formula  symmetry  system  method  remark  result  measured
PbCd4Se5  No. 44  +1.5% biaxial strain in the (010) plane  GGA-PBE  -  unit-cell edge length a 4.492 Å; lattice parameter b 22.44 Å; cell parameter along the c axis 6.390 Å; ρ_calc 5.423 g/cm^3; ⟨dNN⟩ 2.721 Å; minimum first-shell distance around Se 2.689 Å  -
ZrSSe  -  freestanding sheet  GGA-PBEsol  doubtful  IP 5.81 eV  -
MgLuIn3Ga3  No. 115  -  PET-OMat-S (machine-learned potential)  -  lowest optical-branch frequency at the BZ center (negative for an imaginary mode) 52.41 cm^-1  -
ordered Sn0.2Si0.8  No. 5  -  GGA-PBE  -  volume per atom 23.1 Å3/atom  -
Ni2Ge  P63/mmc  at 4.5 GPa  r²SCAN  -  volume per atom 11.3 Å3/atom  -
Ca2FeRh4C4  No. 69  -  GGA-PBE  -  formation energy 0.08 eV per atom  -
Pb2ZrTiO6 (lead zirconate titanate 50/50)  No. 25  +0.5% biaxial strain in the (001) plane  HSE06  -  calculated energy band gap 3.44 eV  -
MoRuSe2Te2  No. 10  -  GGA-PBE  -  unit-cell edge length a 5.560 Å; lattice parameter b 3.656 Å; cell parameter along the c axis 6.480 Å; ρ_calc 7.702 g/cm^3; ⟨dNN⟩ 2.570 Å; angle between the a and c axes of the conventional cell 92.97 deg  -
SnSiO3  No. 38  -  B3LYP  -  calculated direct gap Eg,dir 4.199 eV  -
RuPdNi2Ge4  No. 6  +1.5% biaxial strain in the (001) plane  MACE-MPA-0 (machine-learned potential)  -  volume per atom 15.1 Å3/atom  -
BaSnCO  No. 156  -  PW91  -  formation energy -0.68 eV per atom  -
ThRu2Ge2  I4/mmm  +1.6% uniaxial strain along [110]  r2SCAN+rVV10  -  calculated energy band gap 0.00 eV  -
NbPt2  No. 71  on the lattice of VPt2  MACE-MPA-0 (machine-learned potential)  -  lowest optical-branch frequency at the BZ center (negative for an imaginary mode) 118.6 cm^-1  -
Hg2SSe  Cm  -  GGA-PBEsol  -  formation energy -0.18 eV per atom  -
Ag2Ga2SSe3  No. 156  on the lattice of In2Ga2SSe3  r2SCAN+rVV10  -  DOS near EF (about ±0.2 eV) 0.391 states/eV per atom  -
MgZnGe2O6  R3  -  GGA-PBE  -  volume per atom 10.4 Å3/atom  -
In2Ga3AlP6  No. 156  -  GFN1-xTB (tight binding)  -  lowest optical-branch frequency at the BZ center (negative for an imaginary mode) 35.04 cm^-1  -
Au2CuSn3  P63/mcm  +3% biaxial strain in the (0001) plane  GGA-PBE  -  DOS near EF (about ±0.4 eV) 0.401 states/eV per atom; strain energy per atom 16.60 meV/atom; average in-plane stress (tensile positive) 3.515 GPa  -
rhombohedral lanthanum aluminium oxide  No. 167  -  GGA-PBE  -  ρ_calc 6.349 g/cm^3; ⟨dNN⟩ 2.038 Å; unit-cell edge length a 5.418 Å; cell parameter along the c axis 13.20 Å; average of the 3 shortest interatomic distances from the La site 2.496 Å  density 6.51 g/cm³ (rhombohedral perovskite), a = 3.793 Å (perovskite, pseudocubic lattice parameter)
Y3ScIn2N6  No. 47  +3% biaxial strain in the (001) plane  HSE06  -  calculated energy band gap 1.06 eV  -
Mn3Co2Ni7  P2/m  -  WC  -  magnetization M 1.09 μB per atom  -
Sc8InGaAl2N12  P-1  -  GGA-PBE  without LO-TO splitting  highest phonon wavenumber at q = 0 (without LO–TO splitting) 685 cm^-1  -
tetragonal dimagnesium titanate  -  -1.5% biaxial strain in the (001) plane  LDA  -  directional harmonic mean hole mass ⟨1/mh*⟩⁻¹ 1.891 m0; strain energy per atom 3.163 meV/atom; average in-plane stress (tensile positive) -3.186 GPa  -
GaN  R-3m  -  GGA-PBE  -  elastic modulus C33 380.8 GPa; elastic modulus C44 58.24 GPa; Poisson's ratio (Hill) 0.235; polycrystalline longitudinal elastic wave velocity vl 6.728 km/s; transverse acoustic velocity vT in polycrystalline form 3.958 km/s; elastic-constant Debye temperature TD 562.2 K  GaN (P63mc): longitudinal speed of sound 7.8 km/s (from the single-crystal elastic constants), transverse speed of sound 4.44 km/s (from the single-crystal elastic constants); GaN (wurtzite, P63mc): Poisson's ratio 0.23, Debye temperature 600 K
BiScO3  R3c  -  GGA-PBEsol  doubtful: it includes the strain energy of another functional's geometry  formation energy -2.50 eV per atom  -
Si8C3Ge5  No. 8  +1.2% biaxial strain in the (001) plane  GFN1-xTB (tight binding)  -  volume per atom 18.7 Å3/atom  -
SiC (carborundum)  No. 156  -1.5% biaxial strain in the (10-10) plane  EDIP (force field)  -  volume per atom 10.2 Å3/atom  unstrained SiC (R3m): volume 10.33 Å³/atom (diffraction)
Y4PSe3  No. 221  -  GGA-PBEsol  -  volume per atom 22.9 Å3/atom  -
double perovskite barium magnesium tungstate  No. 225  -  HSE06@PBE  -  calculated direct gap Eg,dir 4.745 eV  -
Co4B3  C2/c  -  GGA-PBEsol  -  DOS near EF (about ±0.4 eV) 0.958 states/eV per atom; spin polarisation in the vicinity of the Fermi level -20.70 %; highest spin moment of any atom 0.275 Bohr magnetons  -
YAlPAs  No. 160  -  GGA-PBEsol  -  lowest optical-branch frequency at the BZ center (negative for an imaginary mode) 35.26 cm^-1; ε∞ (isotropic average) 9.416; isotropically averaged refractive index n(λ → ∞) 3.069  -
Sn2ZrS5Se  No. 156  on the lattice of Sn2PtS5Se  LDA  -  electron band mass 0.59 m0  -